First-principles data

Crystal & Space group & System & Method & Computed bandgap [eV] & experiment \\
\hline
HgGa$_2$O$_4$ & Fd$\bar{3}$m & - & HSE06 & 2.16 & - \\
Li4CaW3O12 & P2/c & - & PBEsol & 3.58 & - \\
CrSiTe3 & R-3 & - & r²SCAN+rVV10 & 0.66 & band gap = 0.4 eV (layered rhombohedral R-3, single crystal, 300 K, UV-visible absorption) \\
beryllium telluride (BeTe) & F$\bar{4}$3m & - & G0W0 with spin-orbit coupling & 2.97 & band gap = 2.8 eV (indirect) \\
Ga$_{11}$ZrO$_{18}$ & Cm & - & r2SCAN & 0.00 & - \\
tetragonal silicon disulfide & - & - & DD-r²SCANH & 4.63 & - \\
scandium molybdate (Sc$_2$Mo$_3$O$_{12}$) & R$\bar{3}$c & - & HSE06 & 5.10 & - \\
forsterite (magnesium orthosilicate) & - & - & r2SCAN & 5.69 & band gap = 8.7 eV (forsterite, 300 K, normal-incidence specular reflectance) \\
antifluorite sodium oxide & - & - & HSE06 & 3.50 & - \\
Mg$_2$SbCl & I$\bar{4}$2d & - & HSE06 & 1.59 & - \\
Na$_6$AlB$_{26}$N$_{26}$H$_6$(BH$_4$)$_3$ & P3 & - & HSE06 & 3.68 & - \\
Y$_4$Zr$_3$N$_8$ & P4$_1$32 & - & HSE06 & 1.84 & - \\
KBaSnNbO6 & F-43m & - & HSE06 & 4.84 & - \\
CsAlTe2 & I-42d & - & evGW0 & 3.83 & - \\
orthorhombic strontium plumbate & - & start: r²SCAN & GW (G0W0@r²SCAN) & 1.62 & band gap = 1.76 eV (optical) \\
HgSb2O6 & P-31m & - & r²SCAN+D4 & 1.20 & - \\